DFT results

SbAs3Te6 in P21/m was studied in r2SCAN+rVV10, where its volume equals 31.3 Å^3/atom.
Within HSE06 hybrid DFT, AgCuMgS4Si in Pc, No. 7 is found to have a volume of 20.4 Å^3/atom.
As2O4Zn in P4/mnc, No. 128 was studied in r2SCAN+rVV10, where its formation energy from the elements equals -1.33 eV atom⁻¹.
Within r2SCAN+U, O2Ti in C2/m, No. 12 is found to have a density ρ of 3.75 g cm⁻³ and a formation energy with respect to competing phases of 25 meV atom⁻¹. When O2Ti (rutile, P42/mnm) is measured, the density is 4.25 g/cm³.
ilmenite-type NiO3Ti was studied in HSE06 hybrid DFT, where its maximum local magnetic moment equals 1.71 Bohr magnetons, its magnetization equals 0.00 T and its magnetic energy difference ΔE = E_other − E_FM (lowest-energy other order) equals -2 meV per magnetic atom. In the lab, it shows an ordered moment of 2.2 μB (trigonal, for Ni, 4.2 K) and a saturation moment per atom of 0.446 μB (in a saturating field, 1.5 K, pulsed-field magnetisation).
Within r2SCAN meta-GGA, the (11-22) HfSe surface in P-6m2, No. 187 is found to have a work function φ of 3.18 eV.
Within r2SCAN meta-GGA, CdGa35N36 in P3m1, No. 156 (remark: the magnetic order is undecided) is found to have a maximum local magnetic moment of 0.15 Bohr magnetons, a magnetization of 0.01 T and a magnitude of the spin polarisation of the Fermi-level density of states of 69 %.
Within r2SCAN meta-GGA, the (0001) As7Pt2Rh12 surface in R-3, No. 148 is found to have a surface energy of 1.50 J m⁻².
Within r2SCAN, against HSE06's band edges, an interstitial H atom in GdFeO3-type AlErO3 (remark: 4f levels left out) is found to have a depth of the donor charge transition level from the CBM of 3.06 eV, an E_A − E_V of 4.70 eV, a deepest defect transition level, from the nearer of the VBM and CBM of 3.06 eV and a formation energy of interstitial H⁺ with the Fermi level at the valence band maximum (H2 gas reference) of -1.19 eV.
Tl3Si26 in P-3m1 was studied in r2SCAN+rVV10 (remark: with most of the surface rearranged), where its Wulff-averaged surface energy equals 0.81 J m⁻², its surface area fraction of the dominant form on the equilibrium crystal shape equals 63 %, its flatness of the equilibrium crystal habit equals 3.4, its elongation of the Wulff shape equals 1 and its formation energy of a 5 nm nanoparticle equals 0.222 eV atom⁻¹.
RbTe14Y5 in C2/c, No. 15 was studied in r2SCAN+rVV10, where its shear modulus μ equals 16 GPa and its modulus of elasticity in tension equals 41 GPa.
Al3Ge3NNa4O14 in Cc, No. 9 (no spin) was studied in r2SCAN meta-GGA, where its density ρ equals 2.78 g cm⁻³ and its E_coh per atom equals 5.05 eV atom⁻¹.
Within HSE06+D3, CoN2Si in I-42d, No. 122 is found to have a net magnetization of 0.00 μB per atom.
Within r2SCAN meta-GGA, the (02-21) ClO15Pt7Rh surface in R3, No. 146 is found to have a surface energy of 1.51 J m⁻².
Within DFT (PBEsol), AlW3 in P4/nmm, No. 129 is found to have a shear modulus μ of 124 GPa and a modulus of elasticity in tension of 319 GPa.
HfO12Sn4Zr3 in P1, No. 1 was studied in HSEsol, where its calculated electronic band gap equals 2.67 eV.
Within HSE06, as a correction to r2SCAN+rVV10, the (100) Cl2CsTbTe surface in P4/mbm, No. 127 (remark: 4f levels left out) is found to have a HSE06 ionization potential of 5.53 eV and an electron affinity χ calculated with HSE06 of 3.16 eV.
the (02-21) CrGe3Sn3Te7 surface in R3, No. 146 was studied in r2SCAN meta-GGA, where its surface energy equals 0.22 J m⁻².
La7Nb in Fm-3m was studied in DFT-LDA, where its density ρ equals 7.61 g cm⁻³, its formation energy with respect to competing phases equals 216 meV atom⁻¹ and its DOS(E_F) equals 1.67 per eV per atom.
Within r2SCAN meta-GGA, Ge5La3 in P-62m, No. 189 is found to have a net magnetization of 0.00 μB per atom.
Ir2PdRuTe8 in P21/m, No. 11 was studied in r2SCAN+rVV10, where its bulk elastic modulus equals 95 GPa.
N5ScTh3 in P3m1, No. 156 was studied in HSEsol, where its volume equals 16.3 Å^3/atom.
Within r2SCAN meta-GGA, the (201) HfZr2 surface in Cmcm, No. 63 is found to have a work function φ of 3.35 eV.
Within r2SCAN+U, Ni12O15Rh2 in C2/m, No. 12 is found to have a formation energy from the elements of -1.14 eV atom⁻¹.